DFT results

A (100) slab of rutile-type SiO2 (thickness t = 12.6 Å) was studied in DFT-PBEsol, where its mean NN distance equals 1.745 Å, its film thickness t from the outermost nuclear positions equals 12.29 Å and its closest atom–atom distance equals 1.692 Å.

Within DFT-PBEsol, a (110) film of BAs (about 14 Å thick, with P for the outermost As) is found to have a workfunction of 5.11 eV.

Within DFT (LDA), the (110) surface of MgO (Fm-3m) (8.9 Å film) is found to have a conduction band minimum below the vacuum level of 2.93 eV. Experimentally, MgO (Fm-3m) has an electron affinity of 1 eV.

Within PW91, a (110) slab of orthorhombic InAgS2 (thickness t = 10.6 Å) (remark: doubtful: it includes the strain energy of another functional's geometry) is found to have a surface energy γ of 0.43 J m⁻².

Bi2Sb2STe2Se3 (Pm) was studied in PBE+D3 (remark: doubtful: it includes the strain energy of another functional's geometry), where its E_f equals -0.28 eV/atom.

The (100) surface of NaAlSi (P4/nmm) (10.2 Å film) was studied in AM05, where its density of states within about 0.2 eV of the Fermi energy equals 0.162 states/eV per atom.

A neutral Ta vacancy (next to 4 Nb and 4 Ta) in Ta3Nb (Fm-3m) (32-atom cell, Ta-rich) was studied in DFT-PBEsol, where its formation energy E_f equals 2.83 eV.

The (001) surface of bcc Fe (Im-3m) (7.0 Å film) was studied in DFT-PBEsol (remark: doubtful), where its spin polarisation near the Fermi level equals -24.24 %.

Ca4OF6 (P4_2/nmc) was studied in BLYP, where its calculated energy gap equals 5.00 eV.

Within RPBE, a (001) film of Co (about 12 Å thick, with Cu for the outermost Co) is found to have a density of states within about 0.2 eV of the Fermi energy of 1.020 states/eV per atom, a spin polarisation near the Fermi level of -70.75 % and a largest atomic spin magnetic moment of 1.695 Bohr magnetons.

Within rigid-ion Morse (force field), the (100) surface of GeSiO4 (Cmmm) (9.1 Å film) is found to have a surface energy γ of 2.07 J m⁻².

NbTa2AsC2 (Pm) was studied in DFT-r2SCAN, where its mean atomic volume equals 14.5 Å³/atom.

Mn(Fe) in Co5Fe (P-6m2) (11.1% Mn-doped) was studied in DFT-PBEsol (remark: doubtful), where its unit-cell parameter a equals 2.458 Å, its lattice constant c equals 11.99 Å, its doped-site bond distance d_avg, averaged over the 12 nearest neighbours equals 2.457 Å and its volume change per atom equals -0.124 %.

Within MACE-MPA-0 (machine-learned potential), VTaC (P3m1) is found to have a Voigt–Reuss–Hill shear modulus of 103.0 GPa, an E_Hill of 271.4 GPa, an elastic modulus C11 of 412.3 GPa, an elastic modulus C12 of 141.1 GPa, an elastic modulus C13 of 168.6 GPa and an elastic modulus C33 of 454.5 GPa.

Within PBE+D3(BJ), a 2D slab of MoNbSe4 (Cm) (layer count 1) is found to have a workfunction of 5.45 eV.

Within DFT-PBE, AlBiLa2O6 (R-3) is found to have a unit-cell parameter a of 5.958 Å, a lattice constant c of 13.81 Å, a theoretical density of 7.156 g/cc, a mean NN distance of 2.084 Å and a mean nearest-neighbour (NN) distance of lanthanum for a coordination number of 6 of 2.504 Å.

Within PET-OMat-S+D3(BJ) (machine-learned potential), Va(S) (q = 0) (site 4 of 4) in ordered W0.75Mo0.25S2 (P-6m2) (pure-element reservoirs, 48-atom supercell) is found to have a formation energy E_f of 3.57 eV.

A neutral Br vacancy (next to 8 Br and 6 Cs) in Cs6CdZnBr10 (I-42m) (36-atom cell) was studied in PBE+D3(BJ) (remark: doubtful), where its net spin magnetization integrated over the cell equals 0.500 Bohr magnetons and its largest atomic spin magnetic moment equals 0.114 Bohr magnetons.

Within HSE06@PBE, a (001) slab of carobbiite (KF) (thickness t = 15.9 Å) is found to have a calculated minimum direct band gap of 7.185 eV. When bulk KF (rock-salt, Fm-3m) is measured, the band gap is 11.0 eV (approximate).

Within DFT-PBE, a (010) slab of NiIrSi2 (thickness ≈ 12 Å, indices referred to the ordered cell, Pd substituted for the outermost Ir) is found to have a workfunction of 4.24 eV.

Within r2SCAN+SOC, a (10-10) slab of moncheite (PtTe2) (thickness t = 3.5 Å) is found to have an IP of 4.66 eV.

A sheet of Sb4Se3Te3 (C2/m) (2 layers) was studied in DFT (LDA), where its conduction band minimum below the vacuum level equals 4.68 eV.

A 2D slab of LaOI (P4/nmm) (layer count 1) was studied in r2SCAN+rVV10, where its conduction band minimum below the vacuum level equals 2.95 eV.

Within DFT (LDA), a (110) slab of chalcopyrite InCuSe2 (I-42d) (thickness t = 6.1 Å) (remark: doubtful: it includes the strain energy of another functional's geometry) is found to have a surface energy γ of 0.49 J m⁻².

GeSi5 (P3m1) was studied in HSE06@PBE, where its calculated widest band gap in the vicinity of the Fermi level equals 0.936 eV and its calculated energy separation between the highest filled and lowest empty states equals 0.936 eV.

P(N) (site 1 of 6) in Al2Ga3InN6 (Cm) (1 out of 12) was studied in DFT-PBE, where its substitution energy E_sub equals 1.91 eV.

Within DFT-PBEsol, CeS (Fm-3m) is found to have a mean atomic volume of 21.9 Å³/atom. When CeS (Fm-3m) is measured, the volume is 24.11 Å³/atom (diffraction).

Zn(i) (q = 0) in ordered ZnS0.5Se0.5 (P-4m2) (pure-element reservoirs, 32-atom supercell) was studied in DFT-PBE, where its formation energy E_f equals 3.09 eV.

Va(W) (q = 0) (site 1 of 2) in RuWN2 (P3m1) (pure-element reservoirs, 32-atom supercell) was studied in DFT-r2SCAN, where its formation energy E_f equals -0.59 eV.

Within DFT (LDA), a (110) slab of LiAsSe2 (C2/m) (thickness t = 5.4 Å) is found to have an IP of 5.36 eV.

Within DFT-PBEsol, Va(Ba) (q = 0) in perovskite SnBaO3 (35 atoms per supercell) is found to have a net spin magnetization integrated over the cell of 1.96 Bohr magnetons and a largest atomic spin magnetic moment of 0.092 Bohr magnetons.

Within DFT (LDA), Va(Ge) (q = 0) (next to 6 Br) in Ge3Br2I4 (P-3m1) (pure-element reservoirs, 36-atom supercell) (remark: doubtful: it includes the strain energy of another functional's geometry) is found to have a formation energy E_f of 2.37 eV.